{"compound": "PbNbO3", "space_group": "Pm-3m", "system": "on the lattice of BaNbO3", "method": "DFT (PBE)", "bulk modulus [GPa]": 158}
{"compound": "cubic gallium monoarsenide", "method": "Tersoff (force field)", "cell volume per atom [Å³ per atom]": 22.6, "lab value": "volume = 22.59 Å³/atom (diffraction)"}
{"compound": "W2Ti", "space_group": "Cmmm", "system": "(001) biaxial strain, ε = -0.75%", "method": "DFT (PBE)", "first-shell Ti bond distance (max.) [Å]": 3.206, "lattice strain perpendicular to the (001) planes [%]": 0.828}
{"compound": "GeS (germanium(II) sulfide)", "space_group": "R3m", "system": "(0001) biaxial strain, ε = -0.75%", "method": "DFT (r2SCAN)", "remark": "doubtful: it relaxed to a cell whose proportions differ from the given one's by over 8%", "cell volume per atom [Å³ per atom]": 21.4, "lab value": "unstrained GeS (Pnma): volume = 20.48 Å³/atom (diffraction)"}
{"compound": "InGaAl2O6", "space_group": "Cm", "system": "+0.5% uniaxial strain along [001]", "method": "DFT (LDA)", "a-axis length [Å]": 11.30, "lattice parameter b [Å]": 2.983, "c lattice constant [Å]": 6.208, "theoretical density [g/cc]": 5.503, "nearest-neighbor distance averaged over all atoms [Å]": 1.871, "shortest bond length from Al to its first coordination sphere [Å]": 1.741}
{"compound": "CoSnPF", "space_group": "P4/mmm", "method": "DFT (PBE)", "lowest zone-centre optic mode frequency (negative when imaginary) [cm-1]": -119.9}
{"compound": "CuAu-ordered Ga2PAs", "space_group": "P-4m2", "system": "on the lattice of Al2PAs", "method": "DFT (PBEsol)", "bulk modulus [GPa]": 72}
{"compound": "Pb5S4Se", "space_group": "C2/m", "system": "(001) biaxial strain, ε = +3%", "method": "DFT (PBE)", "ΔE vs. the undeformed cell [meV/atom]": 14.18, "average in-plane stress (tensile positive) [GPa]": 2.713}